We ran GGA-PBEsol on LiAg3 in Pm-3m (remark: without LO-TO splitting) and found that its highest phonon wavenumber at q = 0 (without LO–TO splitting) is 310 cm⁻¹.
We ran GGA-PBEsol on monoclinic magnesium metasilicate (MgSiO3) in C2/m, No. 12 (under biaxial strain of +0.8% in the (001) plane) (remark: without LO-TO splitting) and found that its highest phonon wavenumber at q = 0 (without LO–TO splitting) is 1021 cm⁻¹. As measured, unstrained MgSiO3 (R-3) has a highest zone-centre phonon of 802 cm⁻¹ (powder, 293 K, Raman spectroscopy).
When rock-salt PbSe in Fm-3m (-1.2% biaxial strain in the (110) plane) is calculated with GGA-PBEsol (remark: without LO-TO splitting), the highest phonon wavenumber at q = 0 (without LO–TO splitting) is 68 cm⁻¹. As measured, unstrained PbSe (Fm-3m) has a zone-centre TO phonon of 44 cm⁻¹ (300 K).
When MgScCu2 in Fm-3m is calculated with SevenNet-l3i5 (machine-learned potential) (remark: without LO-TO splitting), the highest phonon wavenumber at q = 0 (without LO–TO splitting) is 249 cm⁻¹.
We ran GGA-PBEsol on tetragonal Na2SrSiO4 in I-42m, No. 121 (remark: without LO-TO splitting) and found that its highest phonon wavenumber at q = 0 (without LO–TO splitting) is 848 cm⁻¹.
We ran r2SCAN meta-GGA on cubic magnesium silicofluoride (MgSiF6) in Fm-3m, No. 225 (remark: without LO-TO splitting) and found that its highest phonon wavenumber at q = 0 (without LO–TO splitting) is 740 cm⁻¹.
We ran GGA-PBEsol on cubic Nb3AuN in Pm-3m, No. 221 (remark: without LO-TO splitting) and found that its highest phonon wavenumber at q = 0 (without LO–TO splitting) is 648 cm⁻¹.
When NaSc2BiO6 in R3 is calculated with r2SCAN meta-GGA (remark: without LO-TO splitting), the highest phonon wavenumber at q = 0 (without LO–TO splitting) is 658 cm⁻¹.
We ran HSE06+D3 on monoclinic tin tetrahydride (SnH4) in C2/c, No. 15 (pressurized to 2 GPa) (remark: without LO-TO splitting) and found that its highest phonon wavenumber at q = 0 (without LO–TO splitting) is 1974 cm⁻¹.
We ran GGA-PBEsol on orthorhombic ordered Cd0.4Hg0.4Zn0.2S in Imm2, No. 44 (remark: without LO-TO splitting) and found that its highest phonon wavenumber at q = 0 (without LO–TO splitting) is 294 cm⁻¹.
We ran PET-OMAD-S (machine-learned potential) on CuSbSe in Pnma (remark: without LO-TO splitting) and found that its highest phonon wavenumber at q = 0 (without LO–TO splitting) is 214 cm⁻¹.
When tetragonal HfRuNiSi2 in I-4m2, No. 119 is calculated with GAM (remark: without LO-TO splitting), the highest phonon wavenumber at q = 0 (without LO–TO splitting) is 597 cm⁻¹.
We ran HSE06 hybrid DFT on B2 cobalt monosilicide (under biaxial strain of -1.5% in the (001) plane) (remark: without LO-TO splitting) and found that its highest phonon wavenumber at q = 0 (without LO–TO splitting) is 292 cm⁻¹. As measured, unstrained CoSi (B20 cubic, P213) has a highest zone-centre phonon of 423.4 cm⁻¹ (single crystal, 40 K, inelastic neutron scattering).
When 1T-hafnium(IV) selenide in P-3m1, No. 164 (-1.6% strain applied along the [11-20] axis) is calculated with rev-vdW-DF2 (remark: without LO-TO splitting), the highest phonon wavenumber at q = 0 (without LO–TO splitting) is 218 cm⁻¹.
When trigonal CaMg2PAs in P3m1, No. 156 is calculated with DFT-LDA (remark: without LO-TO splitting), the highest phonon wavenumber at q = 0 (without LO–TO splitting) is 318 cm⁻¹.
When AgSi in Immm is calculated with MACE-MPA-0 (machine-learned potential) (remark: without LO-TO splitting), the highest phonon wavenumber at q = 0 (without LO–TO splitting) is 366 cm⁻¹.
We ran GGA-PBEsol on monoclinic ordered AgScS1.5Se0.5 in C2, No. 5 (under biaxial strain of +1% in the (001) plane) (remark: without LO-TO splitting) and found that its highest phonon wavenumber at q = 0 (without LO–TO splitting) is 349 cm⁻¹.
When cubic K2YO6Cl in Fm-3m, No. 225 is calculated with r2SCAN meta-GGA (remark: doubtful: two programs disagree under PBEsol; without LO-TO splitting), the highest phonon wavenumber at q = 0 (without LO–TO splitting) is 727 cm⁻¹.
When trigonal ordered In0.5Ga0.5As0.75Sb0.25 in P3m1, No. 156 (+1.6% strain along [1-100], no Poisson relaxation) is calculated with GFN1-xTB (tight binding) (remark: without LO-TO splitting), the highest phonon wavenumber at q = 0 (without LO–TO splitting) is 241 cm⁻¹.
We ran PET-OMat-S+D3(BJ) (machine-learned potential) on monoclinic PtSSe in C2/m, No. 12 (remark: without LO-TO splitting) and found that its highest phonon wavenumber at q = 0 (without LO–TO splitting) is 331 cm⁻¹.
When BeAg2TiS4 in I-42m (-3% uniaxial strain along [100]) is calculated with GGA-PBEsol (remark: without LO-TO splitting), the highest phonon wavenumber at q = 0 (without LO–TO splitting) is 486 cm⁻¹.
We ran SevenNet-0 (machine-learned potential) on ZrPtSn in P-62m (remark: doubtful: it relaxed to a cell whose proportions differ from the given one's by over 8%; without LO-TO splitting) and found that its highest phonon wavenumber at q = 0 (without LO–TO splitting) is 178 cm⁻¹.
When tetragonal dibarium nitride (Ba2N) in P4/nmm, No. 129 is calculated with HSE06 hybrid DFT (remark: without LO-TO splitting), the highest phonon wavenumber at q = 0 (without LO–TO splitting) is 503 cm⁻¹.
We ran vdW-DF-cx on tetragonal hafnium(IV) chloride (HfCl4) in I-42m, No. 121 (remark: without LO-TO splitting) and found that its highest phonon wavenumber at q = 0 (without LO–TO splitting) is 389 cm⁻¹.
We ran rVV10 on trigonal In2GaTeSe2 in P3m1, No. 156 (+1.6% strain along [11-20], no Poisson relaxation) (remark: without LO-TO splitting) and found that its highest phonon wavenumber at q = 0 (without LO–TO splitting) is 235 cm⁻¹.
We ran r2SCAN meta-GGA on tetragonal Co4Zn in I4/m, No. 87 (remark: without LO-TO splitting) and found that its highest phonon wavenumber at q = 0 (without LO–TO splitting) is 269 cm⁻¹.
When cubic MgTiCu4 in F-43m, No. 216 is calculated with SevenNet-l3i5 (machine-learned potential) (remark: without LO-TO splitting), the highest phonon wavenumber at q = 0 (without LO–TO splitting) is 359 cm⁻¹.
When cubic ZrMnCoGe in F-43m, No. 216 (under biaxial strain of +3% in the (001) plane) is calculated with SevenNet-0 (machine-learned potential) (remark: without LO-TO splitting), the highest phonon wavenumber at q = 0 (without LO–TO splitting) is 213 cm⁻¹.
We ran GGA-PBEsol on CuHg2GaTe4 in I-4 (remark: without LO-TO splitting) and found that its highest phonon wavenumber at q = 0 (without LO–TO splitting) is 202 cm⁻¹.
We ran PET-OMAD-S (machine-learned potential) on tetragonal BaCaZn in P4/nmm, No. 129 (remark: without LO-TO splitting) and found that its highest phonon wavenumber at q = 0 (without LO–TO splitting) is 163 cm⁻¹.
We ran GGA-PBEsol on orthorhombic ZrRhPdCu in Pmmm, No. 47 (remark: without LO-TO splitting) and found that its highest phonon wavenumber at q = 0 (without LO–TO splitting) is 221 cm⁻¹.
When RbCdSbBr3Cl3 in P1 (+1.6% uniaxial strain along [100]) is calculated with r2SCAN meta-GGA (remark: without LO-TO splitting), the highest phonon wavenumber at q = 0 (without LO–TO splitting) is 226 cm⁻¹.